DFT results

Ga₃Al₂PSb₄ (R3m) by MACE-MPA-0 (machine-learned potential) => bulk modulus B 54 GPa
Pb3CdSnTe5 (R3m), R3m order with 21% unlike pairs by DFT-r2SCAN => average volume per atom 33 Å^3/atom
Mg4Nb2O9 (P63/m) by DFT-HSE06 => formation enthalpy -2.8 eV per atom [lab value: Mg4Nb2O9 (P-3c1): formation enthalpy -4424 kJ/mol (powder, DSC heat of reaction of MgO with Nb2O5)]
SrAg₂SeTe (P3m1), -1.5% biaxial strain in the (10-10) plane by rev-vdW-DF2 => strain-induced change in total energy 2.586 meV per atom, average in-plane normal stress (+ tensile, − compressive) -0.997 GPa